Ga$_2$Ni$_4$YLa (space group P$\bar{6}$m2), +3.6% equibiaxial strain in (0001), other strain components zero by DFT (r2SCAN) => average nearest-neighbor distance 2.566 Å, shortest La–X distance (X in the first shell) 2.815 Å, maximum distance from La to its first-shell neighbors 3.482 Å
Pd$_{13}$Ti$_3$ (space group P$\bar{6}$m2) by MACE-MPA-0 (machine-learned potential) => B$_0$ 171 GPa
Ga$_2$Co$_4$Y$_2$La (space group C2/m), uniaxial [001] strain of +0.75% by DFT (r2SCAN) => a 10.24 Å, lattice parameter b 4.175 Å, lattice parameter c 8.063 Å, theoretical density 6.795 g cm⁻³, average nearest-neighbor distance 2.556 Å, shortest La–X distance (X in the first shell) 2.676 Å
Pd$_2$S (space group P6$_3$/mmc) by hybrid DFT (HSE06) => N(E) within ~0.2 eV of E$_F$ 0.416 states/eV per atom
SnCdSeTe, 2D form, biaxially strained in plane by -1% by MS2 (remark: doubtful) => IP 4.61 eV
Zr$_3$Ge$_4$ (space group Cmcm), under biaxial strain of -1% in the (100) plane by DFT-PBEsol => N(E) within ~0.4 eV of E$_F$ 0.414 states/eV per atom, E(ε) − E(0) 2.481 meV per atom, average of the two in-plane principal stresses (tension taken as positive) -2.208 GPa
Sn$_2$NiCu$_3$Au$_2$ (space group Amm2) by MACE-MPA-0 (machine-learned potential) => lowest q = 0 optical phonon frequency ν$_{opt}$ (minus sign if imaginary) 35.53 cm^-1
Co$_6$BaAs$_2$ (space group P4/mmm) by PET-OMat-S (machine-learned potential) => volume per atom 15.9 Å3/atom
niobium(II) sulfide (NbS) (space group P4/nmm) by LDA (VWN) (remark: doubtful) => Fermi-surface average of v$_F$ 4.308 10⁵ m/s
ordered Ga$_{0.5}$Al$_{0.5}$Te (space group P$\bar{6}$m2) by rev-vdW-DF2 => lowest q = 0 optical phonon frequency ν$_{opt}$ (minus sign if imaginary) 15.46 cm^-1
C$_7$H$_9$NO$_2$S (space group P1) by PET-OMAD-S+D3(BJ) (machine-learned potential) => volume per atom 9.2 Å3/atom; vs measured: volume = 10.14 Å³/atom (295 K, diffraction)
ZnCa$_2$O$_3$ (space group P$\bar{3}$m1) by DD-r2SCANH => calculated band gap 5.82 eV
Al$_2$In$_3$Sb$_2$As$_3$ (space group Imm2) by N12 => volume per atom 28.1 Å3/atom
HfReSe3Te (space group P3m1) by DFT (LDA) => total magnetic moment per atom 0.12 μB per atom
C10H4I2N4S4 (space group P21/c) by HISS => calculated band gap 1.64 eV
AlFe$_3$Mg$_2$ (space group R$\bar{3}$m) by DFT-PBEsol => lowest q = 0 optical phonon frequency ν$_{opt}$ (minus sign if imaginary) 147.5 cm^-1
ThSF$_2$ (space group Pmmn) by SevenNet-l3i5 (machine-learned potential) => enthalpy of formation -3.33 eV atom⁻¹
CsRhS2 (space group R3m) by DFT (r2SCAN) => elastic tensor component C$_{33}$ 110.8 GPa, elastic tensor component C$_{44}$ 30.24 GPa, Poisson's ratio (Voigt–Reuss–Hill average) 0.272, longitudinal acoustic velocity (polycrystalline average) 4.637 km/s, transverse wave speed c$_T$ in a polycrystalline solid 2.594 km/s, Debye temperature from elastic wave velocities 304.4 K
Pb$_2$Ag$_2$Y (space group I4/mmm) by DFT (r2SCAN) => theoretical density 9.444 g cm⁻³, average nearest-neighbor distance 2.976 Å, a 4.362 Å, lattice parameter c 13.29 Å, ⟨d$_{NN}$⟩ (Pb site, 5-fold coordination) 2.878 Å
CdScCsF$_6$ (space group P312) by SevenNet-0 (machine-learned potential) => G$_{VRH}$ 9.92 GPa, VRH Young's modulus 26.36 GPa, elastic tensor component C$_{11}$ 53.41 GPa, elastic tensor component C$_{12}$ 32.45 GPa, elastic tensor component C$_{13}$ 15.38 GPa, elastic tensor component C$_{33}$ 25.18 GPa
CsAgBr2I (space group I4/mmm) by DFT-PBEsol => volume per atom 32.9 Å3/atom
Ba3Bi2C7 (space group I4/mmm) by DFT-PBEsol => enthalpy of formation 2.02 eV atom⁻¹
Zr2PdAu3 (space group P4mm) by DFT (r2SCAN) => N(E) within ~0.2 eV of E$_F$ 0.382 states/eV per atom
Ta$_2$LaSi$_2$ (space group I4/mmm) by PET-OMAD-S (machine-learned potential) => lowest q = 0 optical phonon frequency ν$_{opt}$ (minus sign if imaginary) 117.3 cm^-1